According to Stillinger-Weber (force field), wurtzite GaN in P63mc (-1% uniaxial strain along [1-100]) (remark: without LO-TO splitting) has a highest phonon wavenumber at q = 0 (without LO–TO splitting) of 870 cm^-1. Experiment gives unstrained GaN (P63mc) a highest zone-centre phonon of 692 cm⁻¹ (300 K, inelastic x-ray scattering).
According to BLYP, ordered GaSb0.25As0.75 in P-43m, No. 215 (remark: doubtful; without LO-TO splitting) has a highest phonon wavenumber at q = 0 (without LO–TO splitting) of 214 cm^-1.
According to rigid-ion Morse (force field), ordered Sn0.5Si0.5O2 in Cmmm, No. 65 (at a pressure of 8 GPa) (remark: without LO-TO splitting) has a highest phonon wavenumber at q = 0 (without LO–TO splitting) of 979 cm^-1.
At the PET-OMat-S (machine-learned potential) level, RhCuSbAs in P3m1, No. 156 (remark: without LO-TO splitting) shows a highest phonon wavenumber at q = 0 (without LO–TO splitting) of 230 cm^-1.
At the SevenNet-l3i5 (machine-learned potential) level, Mn3AuZn4 intermetallic in Cmmm, No. 65 (remark: without LO-TO splitting) shows a highest phonon wavenumber at q = 0 (without LO–TO splitting) of 236 cm^-1.
According to r²SCAN, Th3Al2 intermetallic in P4/mbm, No. 127 (remark: without LO-TO splitting) has a highest phonon wavenumber at q = 0 (without LO–TO splitting) of 313 cm^-1.
According to MACE-MPA-0 (machine-learned potential), SrTaNb2O6 (strontium tantalum niobium oxide) in Amm2, No. 38 (remark: without LO-TO splitting) has a highest phonon wavenumber at q = 0 (without LO–TO splitting) of 628 cm^-1.
According to vdW-DF, θ-tantalum nitride in P-6m2, No. 187 (+0.8% uniaxial deformation along [1-100]) (remark: without LO-TO splitting) has a highest phonon wavenumber at q = 0 (without LO–TO splitting) of 515 cm^-1.
At the MEAM (force field) level, hcp Co in P63/mmc (at 10 GPa) (remark: without LO-TO splitting) shows a highest phonon wavenumber at q = 0 (without LO–TO splitting) of 298 cm^-1.
At the GGA-PBE level, antifluorite rubidium sulfide in Fm-3m, No. 225 (remark: without LO-TO splitting) shows a highest phonon wavenumber at q = 0 (without LO–TO splitting) of 135 cm^-1.
At the r²SCAN level, Ba2AlSbO6 in P4/mmm, No. 123 (remark: without LO-TO splitting) shows a highest phonon wavenumber at q = 0 (without LO–TO splitting) of 676 cm^-1.
According to revPBE+D3(BJ), SrMgSeTe in R3m, No. 160 (remark: without LO-TO splitting) has a highest phonon wavenumber at q = 0 (without LO–TO splitting) of 251 cm^-1.
According to MACE-MPA-0 (machine-learned potential), PdPtI4 in Pc (remark: without LO-TO splitting) has a highest phonon wavenumber at q = 0 (without LO–TO splitting) of 188 cm^-1.
At the CHGNet 0.3.0 (machine-learned potential) level, WC-type vanadium nitride (remark: without LO-TO splitting) shows a highest phonon wavenumber at q = 0 (without LO–TO splitting) of 339 cm^-1.
At the SevenNet-0+D3(BJ) (machine-learned potential) level, W2S3Se in P-3m1 (+1.2% biaxial strain in the (0001) plane) (remark: without LO-TO splitting) shows a highest phonon wavenumber at q = 0 (without LO–TO splitting) of 397 cm^-1.
At the r²SCAN level, B1 strontium oxide (remark: without LO-TO splitting) shows a highest phonon wavenumber at q = 0 (without LO–TO splitting) of 217 cm^-1. In experiments on it, the highest zone-centre phonon is 227 cm⁻¹ (infrared dielectric response).
At the GGA-PBE level, w-boron nitride in P63mc, No. 186 (under biaxial strain of -2.4% in the (0001) plane) (remark: without LO-TO splitting) shows a highest phonon wavenumber at q = 0 (without LO–TO splitting) of 1144 cm^-1. When unstrained BN (hexagonal, AA' stacking, P63/mmc) is measured, the highest zone-centre phonon is 1367 cm⁻¹ (infrared spectroscopy).
According to PET-OMAD-S+D3(BJ) (machine-learned potential), tantalum diarsenide (TaAs2) in C2/m, No. 12 (under biaxial strain of -0.8% in the (010) plane) (remark: without LO-TO splitting) has a highest phonon wavenumber at q = 0 (without LO–TO splitting) of 295 cm^-1. Experimentally, TaAs2 (C2/m) has a highest zone-centre phonon of 286 cm⁻¹ (by Raman scattering, on a single crystal).
At the PET-OMat-S (machine-learned potential) level, Sn2Mo3Ge5 in I-4m2 (remark: without LO-TO splitting) shows a highest phonon wavenumber at q = 0 (without LO–TO splitting) of 370 cm^-1.
At the GGA-PBEsol level, InBSeF4 in F-43m (remark: doubtful; without LO-TO splitting) shows a highest phonon wavenumber at q = 0 (without LO–TO splitting) of 1022 cm^-1.
At the GGA-PBE level, B2 ZrRu in Pm-3m (+2.4% biaxial strain in the (001) plane, other dimensions held) (remark: without LO-TO splitting) shows a highest phonon wavenumber at q = 0 (without LO–TO splitting) of 165 cm^-1.
At the r²SCAN+D4 level, calcium iodide (CaI2) in Pnnm, No. 58 (remark: without LO-TO splitting) shows a highest phonon wavenumber at q = 0 (without LO–TO splitting) of 194 cm^-1.
At the GGA-PBEsol level, RuPt intermetallic in P4/mmm, No. 123 (under biaxial strain of -0.8% in the (001) plane) (remark: without LO-TO splitting) shows a highest phonon wavenumber at q = 0 (without LO–TO splitting) of 214 cm^-1.
At the PET-OMat-S (machine-learned potential) level, MgCd2SnS4 in P3m1 (remark: without LO-TO splitting) shows a highest phonon wavenumber at q = 0 (without LO–TO splitting) of 328 cm^-1.